Calculated properties

[HSE06@PBE] wurtzite CdTe, -0.8% (0001) biaxial strain: calculated band gap = 1.53 eV [experiment: CdTe (P63mc): band gap = 1.47 eV (film, UV-Vis absorption)]
[PBE+D3(BJ)] ordered Se1.5S5.5As (P-1, No. 2), +1.6% axial strain along [001] at fixed cross-section: calculated band gap = 0.87 eV
[LDA] epsilon-FeSi (P213) (remark: doubtful: the gap is so narrow that the bands may be crossed or inverted): calculated band gap = 0.13 eV [experiment: band gap = 0.06 eV (B20, approximate value)]
[PBEsol+D3] beta-Si3N4 (P6_3/m, No. 176), initial structure: P63/m: calculated band gap = 4.02 eV [experiment: Si3N4 (amorphous): band gap = 5.0 eV (approximate value)]